At the LDA level, InScMn2O6 in P-3m1, No. 164 (spin-unpolarized) shows a near-Fermi-level density of states (DOS, window half-width ≈ 0.2 eV) of 0.660 states/eV per atom.
According to LAK, PbGeO3 in Cm has a computed direct gap Eg,dir of 0.923 eV.
At the PET-OMat-S (machine-learned potential) level, ordered Ga0.75Al0.25As in P-4m2, No. 115 (remark: without LO-TO splitting) shows a top zone-centre optical mode of 366 1/cm.
According to PBEsol, CSi7 in Amm2, No. 38 (-1% uniaxial strain parallel to [010]) has a length of lattice vector a of 3.639 Å, a lattice constant b of 7.291 Å, a c-axis lattice parameter of 10.41 Å, a density of 2.508 g cm⁻³, an average nearest-neighbor distance of 2.136 Å and a shortest C–neighbor distance in the first coordination shell of 1.980 Å.
At the WC level, YSc2AlN4 in C2, No. 5 (remark: doubtful: the gap is so narrow that the bands may be inverted) shows a directionally averaged hole effective mass (harmonic mean) of 0.368 m_0.
According to PBEsol, NaTaO3 in R3c has a Voigt–Reuss–Hill shear modulus of 67.68 GPa, an E_VRH of 174.3 GPa, an elastic stiffness constant C11 of 258.9 GPa, an elastic stiffness constant C12 of 69.49 GPa, an elastic stiffness constant C13 of 84.49 GPa and an elastic stiffness constant C33 of 235.7 GPa.
According to PBEsol, BaPbZr2O6 in Amm2, No. 38 has a density of 7.106 g cm⁻³, an average nearest-neighbor distance of 2.161 Å, a length of lattice vector a of 8.317 Å, a lattice constant b of 5.881 Å, a c-axis lattice parameter of 5.952 Å and an average Zr-site bond length (6 nearest neighbors) of 2.094 Å.
At the PBE level, LaYO3 in P3m1, No. 156 (P = 10 GPa) shows a computed energy gap of 4.16 eV.
According to r2SCAN, TaWCN in R3m, No. 160 has a near-Fermi-level density of states (DOS, window half-width ≈ 0.2 eV) of 0.293 states/eV per atom and an average Fermi velocity of 7.055 10⁵ m/s.
At the HSE06@PBE level, α-PbO2-type SnO2 in Pbcn, No. 60 shows a computed energy gap of 3.07 eV. Experiment gives SnO2 (Pbcn) a band gap of 3.74 eV (film, optical transmission).
At the HSE06 level, tetragonal PbTiO3 in P4mm (+1.6% uniaxial strain along [001]) shows a computed direct gap Eg,dir of 3.874 eV.
At the WC level, InAu3O2 in Pmma, No. 51 shows a near-Fermi-level density of states (DOS, window half-width ≈ 0.4 eV) of 0.201 states/eV per atom.
According to CHGNet 0.3.0 (machine-learned potential), PIrO3 in P4mm, No. 99 (P = 5 GPa) has a volume of 12.4 Å³ per atom.
According to PBEsol, wurtzite GaN in P6_3mc, No. 186 (+3% biaxial strain parallel to (0001)) has a directionally averaged hole effective mass (harmonic mean) of 0.310 m_0, an E(ε) − E(0) of 25.55 meV atom⁻¹ and an average in-plane stress (tensile positive) of 11.37 GPa. Measurements on unstrained GaN (hexagonal, P63mc) find a hole mass of 0.6 m_e (298 K).
According to MACE-MPA-0 (machine-learned potential), Ta5W5N12 in P321, No. 150 (remark: without LO-TO splitting) has a top zone-centre optical mode of 510 1/cm.
At the PBEsol level, KPCO in R3m, No. 160 shows an electron band mass of 2.32 m_0.
At the revPBE level, body-centered cubic Rb shows a near-Fermi-level density of states (DOS, window half-width ≈ 0.2 eV) of 0.883 states/eV per atom and an average Fermi velocity of 7.387 10⁵ m/s.
According to SevenNet-0+D3(BJ) (machine-learned potential), β-Sb2Te3 in C2/m has a volume of 30.6 Å³ per atom. As measured, Sb2Te3 (R-3m) has a volume of 31.97 Å³/atom (302 K, diffraction).
According to PBEsol, Mg2Cd4Se3Te3 in P3m1, No. 156 has a computed direct gap Eg,dir of 0.484 eV.
At the PBE+D3(BJ) level, ordered Ga0.5Al0.5As in P3m1, No. 156 (-2.4% biaxial strain parallel to (0001)) shows a volume of 22.0 Å³ per atom.
At the PBEsol level, rutile WO2 (+0.8% biaxial strain parallel to (001)) shows a near-Fermi-level density of states (DOS, window half-width ≈ 0.2 eV) of 0.281 states/eV per atom, an E(ε) − E(0) of 2.829 meV atom⁻¹ and an average in-plane stress (tensile positive) of 5.444 GPa.
According to PBEsol, MnFe3Pt2Pd2 in Pmmm, No. 47 has a net spin moment of 1.65 Bohr magnetons per atom.
According to PET-OMat-S (machine-learned potential), HfW in P4/mmm, No. 123 has a volume of 18.7 Å³ per atom.
According to PBE, ordered In0.5Sc0.5N in P3m1, No. 156 (+2% biaxial strain in (0001), no Poisson relaxation) (remark: doubtful) has a directionally averaged hole effective mass (harmonic mean) of 1.427 m_0.